Simulation summary

Calculations on In<sub>4</sub>Se<sub>3</sub>S (P3m1, trigonal) with PET-MAD-S 1.6+D3(BJ) (machine-learned potential) yield an elastic stiffness constant C<sub>44</sub> of 9.87 GPa. Calculations on IrVO<sub>3</sub> (R3c, rhombohedral) with SevenNet-0 (machine-learned potential) (remark: not the ground state) yield an elastic stiffness constant C<sub>44</sub> of 62.77 GPa, a Poisson's ratio (Voigt–Reuss–Hill average) of 0.402, a polycrystalline P-wave velocity of 5.501 km s⁻¹, a v<sub>t</sub> (polycrystal) of 2.230 km s⁻¹ and a Debye temperature derived from elastic moduli of 340.4 K. With MACE-MPA-0 (machine-learned potential), we obtain for Hf2V2N3 (R3m) an elastic stiffness constant C<sub>44</sub> of 75.30 GPa, a Poisson's ratio (Voigt–Reuss–Hill average) of 0.317, a polycrystalline P-wave velocity of 5.831 km s⁻¹, a v<sub>t</sub> (polycrystal) of 3.016 km s⁻¹ and a Debye temperature derived from elastic moduli of 447.7 K. Calculations on Ca<sub>2</sub>Sb (I4/mmm, tetragonal) (on the lattice of La2Sb) with GGA-PBEsol yield an elastic stiffness constant C<sub>44</sub> of 22.38 GPa, a Poisson's ratio (Voigt–Reuss–Hill average) of 0.167, a polycrystalline P-wave velocity of 4.157 km s⁻¹, a v<sub>t</sub> (polycrystal) of 2.628 km s⁻¹ and a Debye temperature derived from elastic moduli of 273.1 K. With PET-MAD-S 1.6 (machine-learned potential), we obtain for Al<sub>4</sub>NP<sub>2</sub>As (R3m, rhombohedral) an elastic stiffness constant C<sub>44</sub> of 46.85 GPa. With MACE-MPA-0 (machine-learned potential), we obtain for GaBAsSb (P3m1) (remark: doubtful: the cell is unstable against strain in DFT) an elastic stiffness constant C<sub>44</sub> of 5.88 GPa. Calculations on Hg6S3Te2Se (P31m) with GGA-PBE (remark: doubtful) yield an elastic stiffness constant C<sub>44</sub> of 11.02 GPa, a Poisson's ratio (Voigt–Reuss–Hill average) of 0.367, a polycrystalline P-wave velocity of 2.789 km s⁻¹, a v<sub>t</sub> (polycrystal) of 1.278 km s⁻¹ and a Debye temperature derived from elastic moduli of 136.9 K. Calculations on CsCl-type ruthenium aluminide with r2SCAN meta-GGA yield an elastic stiffness constant C<sub>44</sub> of 136.7 GPa, a Poisson's ratio (Voigt–Reuss–Hill average) of 0.277, a polycrystalline P-wave velocity of 6.888 km s⁻¹, a v<sub>t</sub> (polycrystal) of 3.828 km s⁻¹ and a Debye temperature derived from elastic moduli of 536.3 K. When it is measured, the Poisson's ratio is 0.28 (polycrystal, experimental column of Table 8).